HfF4 (space group #84) by r2SCAN0 (remark: without LO-TO splitting) => highest Γ-point phonon frequency 657 cm^-1
LaGa2H2 (space group #164) by r2SCAN => ΔHf -0.57 eV per atom
Rb2PtC2 (space group #164) by HSE06, with r2SCAN's spin-orbit correction => calculated absorber energy bandgap (Eg) in the photodiode 1.50 eV
NaGdTi2O6 (space group Pmc21) by r2SCAN+U, with HSE06's ε∞ => static k value 56.7
polar orthorhombic ZrO2 by r2SCAN => a-axis lattice thermal conductivity at 600 K (r2SCAN, phonon BTE) 4.39 W m-1 K-1, b-axis lattice thermal conductivity at 600 K from the Boltzmann transport equation with r2SCAN 4.11 W m-1 K-1, κL,c(600 K) from DFT (r2SCAN) + phonon BTE 5.03 W m-1 K-1, phonon mean free path at 50% cumulative lattice thermal conductivity at 600 K (BTE, r2SCAN) 11.3 nm, r2SCAN-BTE orientationally averaged lattice thermal conductivity at 600 K in the isotopically pure limit 4.53 W m-1 K-1, Γ_4ph/Γ_total of heat-carrying phonons at 600 K (r2SCAN, BTE) 6.0 %
Mo6Fe11C5 (space group #12) by r2SCAN => max. atomic moment 2.93 μ_B, magnetic polarization J 1.34 T, Fermi-level spin polarization magnitude 12 %, magnetic energy difference ΔE = E_other − EFM (lowest-energy other order) 13 meV per magnetic atom
Ca2CuCoN2 (space group #47) by HSE06 => calculated lowest direct bandgap 1.26 eV
FeB-type HfSi (space group Pnma) by r2SCAN+rVV10 => elastic shear modulus 106 GPa, Young's modulus E 261 GPa
HfZrN (space group #156) by r2SCAN => net magnetic moment μ 0.00 μB/atom
Na2ZrSe3 (space group #12) by r2SCAN => ΔHf -1.55 eV per atom
YSc3O6 (space group #11) by the Bethe-Salpeter equation (on r2SCAN's bands) => S1 exciton binding energy (BSE) 0.405 eV, exciton singlet–triplet splitting 14.3 meV, E(first non-dark singlet) − E(S1) 274 meV
MgSnAsP (space group #24) by r2SCAN => a-axis lattice thermal conductivity at 300 K (r2SCAN, phonon BTE) 12.81 W m-1 K-1, b-axis lattice thermal conductivity at 300 K from the Boltzmann transport equation with r2SCAN 13.38 W m-1 K-1, κL,c(300 K) from DFT (r2SCAN) + phonon BTE 13.88 W m-1 K-1, phonon mean free path at 50% cumulative lattice thermal conductivity at 300 K (BTE, r2SCAN) 217.9 nm, r2SCAN-BTE orientationally averaged lattice thermal conductivity at 300 K in the isotopically pure limit 13.78 W m-1 K-1, Γ_4ph/Γ_total of heat-carrying phonons at 300 K (r2SCAN, BTE) 8.5 %
Y4BSe3 (space group #65) by anisotropic Eliashberg theory in r2SCAN => superconducting transition temperature from anisotropic Eliashberg theory in r2SCAN, including any correction for spin-orbit coupling 0.0 K
Mg3Mo2O7 (space group #9) by r2SCAN+U => cell volume per atom 10.8 Å^3/atom
In3AlO6 (space group #146) by r2SCAN => crystallographic density Dx 6.73 g/cm³, signed distance to the hull of all other phases (positive above) 61 meV atom⁻¹, cohesive energy per atom 4.94 eV per atom
GaSbO4 (space group #14), element: Ga by harmonic phonons in HSE06 (as a correction to r2SCAN's) => HSE06-calculated single-axis √⟨u²⟩ of Ga at T = 0 K 0.0362 Å, HSE06-calculated single-axis √⟨u²⟩ of Ga at T = 298 K 0.062 Å
Li3Pd4Sb(100) (space group #139) by r2SCAN => WF 4.01 eV
Ti2ReHg (space group P4/mmm) by r2SCAN+rVV10 => K0 169 GPa
Zn3SbBr3 (space group Pm) by rev-vdW-DF2 => net magnetic moment μ 0.00 μB/atom
AgIn2PSe2 (space group #119) by AMSET without the carriers' screening of phonons (r2SCAN's bands fitted to HSE06's, with spin-orbit coupling) => relative contribution of polar optical phonons to electron scattering in the pure crystal at 600 K 95 %, AMSET n-type PF_best/PF_worst at 600 K and the optimal doping for the best axis 1.1, maximum n-type power factor along the best axis at 600 K (AMSET) 6.8 μW/(cm K²), σ (AMSET, ne = 10¹⁹ cm⁻³, T = 600 K) 416 S/cm, AMSET carrier mobility at an n-type doping level of 10¹⁹ cm⁻³ and T = 600 K 260 cm²/Vs
Zn5In2S8 (space group #119) by r2SCAN => elastic shear modulus 29 GPa, Young's modulus E 74 GPa
ZrMo7 (space group #123), wavelength: 633, thickness: 10 by PBEsol => b* (yellowness/blueness) 3, chroma √(a*² + b*²) 3, integrated solar absorptance A_sol of an optically flat surface 31 %, daylight transmittance at a film thickness of 10 nm 12 %, hyperbolic bandwidth 0.00 eV, absolute reflectance anisotropy between polarizations at 633 nm 2 points
h-YInO3, temperature: 300, mass of: In, mass: 69.7 by Boltzmann equation in r2SCAN, with In's mass set to 69.7 => directionally averaged κL at 300 K from the r2SCAN phonon BTE with one element's mass altered 12.58 W m-1 K-1, largest principal value of the r2SCAN BTE lattice thermal conductivity tensor at 300 K with the mass of one element artificially altered 13.76 W m-1 K-1, lattice thermal conductivity along the least conductive direction at 300 K (BTE, r2SCAN, one element's atomic mass modified) 11.99 W m-1 K-1, ratio of maximum to minimum directional lattice thermal conductivity at 300 K from the Boltzmann transport equation with r2SCAN and an altered atomic mass for one element 1.15, κ_lat (avg., isotopically pure, 300 K, r2SCAN-BTE, mass of one element modified) 12.68 W m-1 K-1, mean fractional linewidth ⟨Γ/ω⟩ at T = 300 K from the phonon BTE (r2SCAN, one element assigned a different mass) 1.68 %
Sc2TeS2 (space group Immm) by r2SCAN => ΔHf -1.93 eV per atom
BaZr(BO3)2 (space group R-3c) by HSE06 => calculated bandgap 6.15 eV
Ca2CoO3 (space group #71) by r2SCAN+rVV10 => cell volume per atom 12.1 Å^3/atom; vs experiment: Ca2CoO3 (Cm): volume 19.71 Å³/atom (diffraction)
Nb3Mo (space group #225) by r2SCAN => elastic shear modulus 28 GPa, Young's modulus E 81 GPa
MgZnO2 (space group #122) by r2SCAN => cell volume per atom 11.8 Å^3/atom
InSnBi (space group #107) by r2SCAN+rVV10 => net magnetic moment μ 0.00 μB/atom
TiSeBr (space group #11) by r2SCAN+D4 => hyperbolic bandwidth 0.32 eV, chroma √(a*² + b*²) 9, L* 54, redness (a*) -1, b* (yellowness/blueness) -9, integrated solar absorptance A_sol of an optically flat surface 70 %
Mg2NbN3 (space group #12) by r2SCAN, harmonic => minimum optical phonon frequency at q = 0 (r2SCAN, imaginary given as negative) -81 cm^-1, frequency of the top phonon branch at Γ at the r2SCAN level, ignoring LO-TO splitting 706 cm^-1, lowest cell-doubling phonon frequency (r2SCAN, negative if imaginary) -116 cm^-1, wavenumber of the largest imaginary mode at the r²SCAN level (written as negative, 0 if absent) -116 cm^-1, highest frequency in the r²SCAN phonon dispersion 728 cm^-1
LaVGe3 (space group #194) by r2SCAN+rVV10 => ⟨σ_abs⟩/V over the 400–700 nm band for a small sphere in H₂O 8.7 μm² per μm³